Calculated properties

Compound & Space group & System & Theory & Remark & Result & observed \\
\hline
Bi$_{5}$SbSe$_{6}$ & P3m1 & on the lattice of Bi5SbTe6 & DFT (LDA) & - & computed E$_{gap}$ 0.00 eV & - \\
Bi$_{2}$Al$_{4}$O$_{9}$ & Pbam & +2% biaxial strain in the (001) plane & DFT-PBEsol & - & distance from Al to its farthest first-shell neighbor 1.981 Å; strain along the (001) plane normal -0.928 % & - \\
AsNiO$_{3}$ & R$\bar{3}$c & - & DFT-PBEsol & not the ground state & magnetic moment per atom 0.23 μ_B/atom & - \\
rutile (TiO$_{2}$) & - & - & DFT-PBE & - & formation energy per atom -3.04 eV per atom & formation enthalpy = -943.9 kJ/mol (298 K, CODATA review of thermochemical data) \\